Simulation summary

zincblende BeS (#216), uniaxially strained by +0.5% along [110]
functional: PBEsol on HSE06 bands+SOC
electron mobility at 300 K (mean over directions): 550.2 cm²/(V s)
electron mobility at 300 K (along the stress): 641.1 cm²/(V s)
electron mobility at 300 K (across the stress, on average): 504.7 cm²/(V s)
hole mobility at 300 K (mean over directions): 156.5 cm²/(V s)
hole mobility at 300 K (along the stress): 112.5 cm²/(V s)
hole mobility at 300 K (across the stress, on average): 178.6 cm²/(V s)

ScInGaN3 (#156), (0001) in-plane biaxial strain of +0.75%
functional: PBEsol on HSE06 bands+SOC
electron mobility at 300 K (mean over directions): 418.1 cm²/(V s)
electron mobility at 300 K (in the strained plane, on average): 401.3 cm²/(V s)
electron mobility at 300 K (normal to the strained plane): 451.8 cm²/(V s)
hole mobility at 300 K (mean over directions): 73.95 cm²/(V s)
hole mobility at 300 K (in the strained plane, on average): 60.62 cm²/(V s)
hole mobility at 300 K (normal to the strained plane): 100.6 cm²/(V s)

wurtzite GaN (P63mc), -2.25% biaxial strain in the (0001) plane
functional: PBEsol on HSE06 bands+SOC
electron mobility at 300 K (mean over directions): 1544 cm²/(V s)
electron mobility at 300 K (in the strained plane, on average): 1513 cm²/(V s)
electron mobility at 300 K (normal to the strained plane): 1606 cm²/(V s)
hole mobility at 300 K (mean over directions): 74.63 cm²/(V s)
hole mobility at 300 K (in the strained plane, on average): 87.00 cm²/(V s)
hole mobility at 300 K (normal to the strained plane): 49.90 cm²/(V s)
measured: unstrained GaN (P63mc): hole mobility 0.001 m²/(V s), or 10 cm²/(V s) (298 K, low field); unstrained GaN (wurtzite, P63mc): electron mobility 0.1 m²/(V s) (300 K)

AlBAs2 (#160), (0001) in-plane biaxial strain of +0.8%
functional: PBEsol on HSE06 bands+SOC
electron mobility at 300 K (mean over directions): 359.1 cm²/(V s)
electron mobility at 300 K (in the strained plane, on average): 349.0 cm²/(V s)
electron mobility at 300 K (normal to the strained plane): 379.4 cm²/(V s)
hole mobility at 300 K (mean over directions): 596.7 cm²/(V s)
hole mobility at 300 K (in the strained plane, on average): 796.7 cm²/(V s)
hole mobility at 300 K (normal to the strained plane): 196.7 cm²/(V s)

ScGaN2 (P3m1), +2% biaxial strain in the (0001) plane
functional: PBEsol on HSE06 bands+SOC
electron mobility at 300 K (mean over directions): 557.6 cm²/(V s)
electron mobility at 300 K (in the strained plane, on average): 700.2 cm²/(V s)
electron mobility at 300 K (normal to the strained plane): 272.5 cm²/(V s)
hole mobility at 300 K (mean over directions): 12.11 cm²/(V s)
hole mobility at 300 K (in the strained plane, on average): 5.772 cm²/(V s)
hole mobility at 300 K (normal to the strained plane): 24.80 cm²/(V s)

ZB GaAs, (001) in-plane biaxial strain of +3%
functional: PBEsol on HSE06 bands+SOC
electron mobility at 300 K (mean over directions): 11380 cm²/(V s)
electron mobility at 300 K (in the strained plane, on average): 10790 cm²/(V s)
electron mobility at 300 K (normal to the strained plane): 12580 cm²/(V s)
hole mobility at 300 K (mean over directions): 1301 cm²/(V s)
hole mobility at 300 K (in the strained plane, on average): 798.9 cm²/(V s)
hole mobility at 300 K (normal to the strained plane): 2306 cm²/(V s)
measured: unstrained GaAs (F-43m): hole mobility 400 cm²/(V s) (300 K, handbook's upper value for pure samples); unstrained GaAs (zinc blende, F-43m): electron mobility 0.85 m²/(V s) (298 K)

ordered ZnS0.5Se0.5 (#156), (0001) in-plane biaxial strain of -1%
functional: PBEsol on HSE06 bands+SOC
electron mobility at 300 K (mean over directions): 515.4 cm²/(V s)
electron mobility at 300 K (in the strained plane, on average): 505.0 cm²/(V s)
electron mobility at 300 K (normal to the strained plane): 536.1 cm²/(V s)
hole mobility at 300 K (mean over directions): 83.87 cm²/(V s)
hole mobility at 300 K (in the strained plane, on average): 111.4 cm²/(V s)
hole mobility at 300 K (normal to the strained plane): 28.72 cm²/(V s)

Mg2Si (#225), uniaxially strained by +3% along [001]
functional: PBEsol on HSE06 bands+SOC
electron mobility at 300 K (mean over directions): 445.3 cm²/(V s)
electron mobility at 300 K (along the stress): 517.5 cm²/(V s)
electron mobility at 300 K (across the stress, on average): 409.2 cm²/(V s)
hole mobility at 300 K (mean over directions): 215.2 cm²/(V s)
hole mobility at 300 K (along the stress): 189.3 cm²/(V s)
hole mobility at 300 K (across the stress, on average): 228.2 cm²/(V s)
measured: unstrained Mg2Si (Fm-3m): electron mobility 400 cm²/(V s) (298 K), hole mobility 65 cm²/(V s) (300 K, Hall mobility)

InAl2N3 (#119)
functional: PBEsol on HSE06 bands+SOC
electron mobility at 300 K (mean over directions): 716.0 cm²/(V s)
electron mobility at 300 K (in the basal plane): 678.3 cm²/(V s)
electron mobility at 300 K (along c): 791.4 cm²/(V s)
hole mobility at 300 K (mean over directions): 21.33 cm²/(V s)
hole mobility at 300 K (in the basal plane): 22.25 cm²/(V s)
hole mobility at 300 K (along c): 19.48 cm²/(V s)

rock-salt CaS (Fm-3m), at 1 GPa
functional: PBEsol on HSE06 bands+SOC
electron mobility at 300 K (mean over directions): 86.72 cm²/(V s)
hole mobility at 300 K (mean over directions): 37.56 cm²/(V s)

InGaN2 (R3m), -1.5% uniaxial strain along [0001]
functional: PBEsol on HSE06 bands+SOC
electron mobility at 300 K (mean over directions): 2440 cm²/(V s)
electron mobility at 300 K (along the stress): 2544 cm²/(V s)
electron mobility at 300 K (across the stress, on average): 2388 cm²/(V s)
hole mobility at 300 K (mean over directions): 83.06 cm²/(V s)
hole mobility at 300 K (along the stress): 35.23 cm²/(V s)
hole mobility at 300 K (across the stress, on average): 107.0 cm²/(V s)

Sr2ZnN2 (#139)
functional: PBEsol on HSE06 bands+SOC
electron mobility at 300 K (mean over directions): 85.24 cm²/(V s)
electron mobility at 300 K (in the basal plane): 56.24 cm²/(V s)
electron mobility at 300 K (along c): 143.2 cm²/(V s)